Task: estimate the PBEsol result for L12 TiZn3.
Answer: average volume per atom 14.3 Å³ per atom
Experiment gives it a volume of 15.20 Å³/atom (diffraction).

Task: estimate the PBE result for ordered GaP0.6As0.4 (R3m).
Answer: me* 0.06 m_e

Task: estimate the PBE+D3(BJ) result for ZnSn3O4 (I4mm) (+2% uniaxial strain along [001]).
Answer: directional harmonic mean hole mass ⟨1/mh*⟩⁻¹ 1.147 m_e, strain energy 0.420 meV per atom and axial stress under uniaxial loading (tensile positive) 0.630 GPa

Q: What does PBEsol+D3(BJ) give for ordered Sn0.5Si0.5O2 (P21) (remark: doubtful)?
A: The directional harmonic mean hole mass ⟨1/mh*⟩⁻¹ is 5.194 m_e.

Q: What does PBE give for ordered CdS0.5Se0.5 (P3m1) (+0.75% uniaxial strain along [0001])?
A: The strain energy is 0.230 meV per atom and the axial stress under uniaxial loading (tensile positive) is 0.457 GPa.

Q: What does PBEsol give for Cu3AsSe4 (I-42m) (+1.5% uniaxial strain along [001], other dimensions held)?
A: The DOS within ~0.2 eV of EF is 0.348 states/eV per atom, the strain energy is 1.285 meV per atom and the axial stress under uniaxial loading (tensile positive) is 1.338 GPa.

Q: What does MACE-MPA-0+D3(BJ) (machine-learned potential) give for InGaSb2 (P3m1)?
A: The VRH shear modulus G is 21.41 GPa, the Young's modulus E in the Hill approximation is 55.98 GPa, the c11 is 77.37 GPa, the c12 is 38.72 GPa, the c13 is 27.07 GPa and the c33 is 94.72 GPa.

Q: What does SevenNet-0 (machine-learned potential) give for TiNi2Sb (P63/mmc)?
A: The lowest zone-center optical phonon frequency (negative if imaginary) is 40.04 cm-1.

Q: What does PBE give for KNaNiF4 (Fmm2) (+2% biaxial strain in the (110) plane, other dimensions held)?
A: The net magnetic moment μ is 0.00 μ_B/atom.

Q: What does PBEsol give for TaNbO5 (P1) (remark: doubtful: the cell's symmetry or starting geometry may have kept it from a lower structure)?
A: The cell parameter a is 3.840 Å, the unit-cell parameter b is 3.856 Å, the c-axis length is 6.775 Å, the D_calc is 6.095 g/cm³ and the ⟨dNN⟩ is 1.923 Å.

Q: What does PET-OMAD-S (machine-learned potential) give for MgW (Cmmm)?
A: The lowest zone-center optical phonon frequency (negative if imaginary) is 103.6 cm-1.

Q: What does PBE give for Pb2HfTiO6 (Fm-3m) (remark: doubtful)?
A: The avg. NN distance at the Hf site (6 neighbors) is 2.088 Å.